First-principles data

When monoclinic LaLuTa₂O₈ in C2 is calculated with r2SCAN meta-GGA, the calculated direct band gap is 4.756 eV.

We ran HSE06 hybrid DFT on NaLiZnO2 in P3m1 and found that its calculated direct band gap is 3.446 eV.

When monoclinic KC₂O₂ in C2/m is calculated with HISS+SOC, the calculated direct band gap is 4.902 eV.

When scheelite-type SrMoO4 in I41/a (+1.5% biaxial strain in the (001) plane, other dimensions held) is calculated with HSE06 hybrid DFT, the calculated direct band gap is 5.255 eV.

We ran PBEsol+U on orthorhombic Au₂SiS₃ in Cmc2₁ (at the lattice parameters of Ag₂SiS₃) and found that its calculated direct band gap is 1.397 eV.

When tetragonal Ba₂In₂O₅ in P4/mmm is calculated with DFT-LDA, the calculated direct band gap is 0.749 eV. In the lab, Ba2In2O5 (Ima2) shows an optical gap of 2.94 eV (at an unstated temperature, by diffuse reflectance spectroscopy, on a polycrystal).

We ran HSE06 hybrid DFT on trigonal Na₂KAt₃ in P3̄m1 and found that its calculated direct band gap is 3.507 eV.

We ran PBE0 on ScAlN2 in I41/amd and found that its calculated direct band gap is 2.882 eV.

When BaCaTe2 in P63/mmc is calculated with r2SCAN meta-GGA, the calculated direct band gap is 2.461 eV.

We ran DFT-LDA on rhombohedral In₂ScAlO₆ in R3̄ and found that its calculated direct band gap is 2.397 eV.

We ran evGW0@PBEsol on orthorhombic ordered Cs₀.₅Rb₀.₅LiHgS₂ in Cmm2 and found that its calculated direct band gap is 4.340 eV.

We ran r2SCAN+rVV10 on trigonal Hf₂TiS₃Se₃ in P3m1 and found that its calculated direct band gap is 0.480 eV.